Calculations on a thin film exposing the (111) face of gold (roughly 12 Å in thickness, outermost Au sites occupied by Pt) with PBE yield a theoretical band gap of 0.0 eV. Calculations on the (10-10) surface of HgS (space group P63mc) (7.2 Å film) with PBEsol yield an average distance from each atom to its closest neighbor of 2.387 Å, a height difference between the highest and lowest nuclei in the film of 7.406 Å and a minimum nearest-neighbour distance of 2.309 Å. Calculations on a sheet of orthorhombic TlF (space group Pbcm) (3 layers) with LDA yield an EA of 3.0 eV. Calculations on trigonal IPZr (space group P3m1, #156) with PBE+D3(BJ) yield a ⟨ε<sub>∞</sub>⟩ of 12.56 and a direction-averaged n(0) of 3.544. Calculations on orthorhombic intermetallic SrAg<sub>2</sub> (space group Imma, #74) with PBE yield a D(E) averaged from about 0.2 eV below to about 0.2 eV above E<sub>F</sub> of 0.351 states/eV per atom. Calculations on tetragonal Hf<sub>2</sub>GaSb<sub>3</sub> (hafnium gallium antimonide) (space group P-4m2, #115) with r2SCAN yield a lattice constant a of 3.906 Å and a lattice parameter c of 8.677 Å. In the lab, it shows a = 3.898, c = 8.627 Å (X-ray powder diffraction). Calculations on a thin film exposing the (001) face of aluminium (slab thickness of about 10 Å) with LDA yield an electron work function of 4.4 eV. With LDA, we obtain for hexagonal chromium disilicide a theoretical widest band gap in the vicinity of the Fermi level of 0.300 eV and a theoretical ε(lowest unoccupied) − ε(highest occupied) of 0.300 eV. In the lab, it shows a band gap of 0.35 eV. With PBE, we obtain for neutral interstitial Rh (Rh<sub>i</sub>) in 3R-CuO<sub>2</sub>Rh (28 atoms per supercell) a maximum host-atom displacement Δr<sub>max</sub> of 2.475 Å. With PET-MAD-S 1.6 (machine-learned potential), we obtain for rhombohedral Al<sub>2</sub>As<sub>2</sub>Ga<sub>3</sub>Sb<sub>3</sub> (space group R3m, #160) a formation energy of -0.4 eV atom⁻¹. With r2SCAN, we obtain for the tetragonal potassium hydrogen fluoride(100) surface (13.7 Å thick layer) an ionisation energy of 8.7 eV. Calculations on InGa4 (space group P4/nbm) with PBEsol yield a mean atomic volume of 20 Å³/atom. With PET-MAD-S 1.6+D3(BJ) (machine-learned potential), we obtain for a 2D sheet of monoclinic GeS<sub>2</sub>Se<sub>4</sub>Sn<sub>2</sub> (space group Cm, #8) (1 layer thick) a cleaving energy of 0.3 J m⁻². Calculations on the trigonal Ge<sub>2</sub>Si(11-20) surface (space group P3m1, #156) (hydrogen-terminated film, 7.9 Å thick) with PBE yield a theoretical minimum direct band gap of 1.220 eV. With PBEsol, we obtain for the (100) surface of ZrCuSi2 (space group P4/nmm) (5.5 Å film) an E<sub>surf</sub> of 2.1 J m⁻². With rSCAN, we obtain for Hf3Ti3Mo2N4 (space group C2) (remark: doubtful: it includes the strain energy of another functional's geometry) an energy of mixing ΔE<sub>mix</sub> (reference states: Ti<sub>3</sub>MoN<sub>2</sub> and Hf<sub>3</sub>MoN<sub>2</sub>, both in space group Imm2) of 7.613 meV atom⁻¹.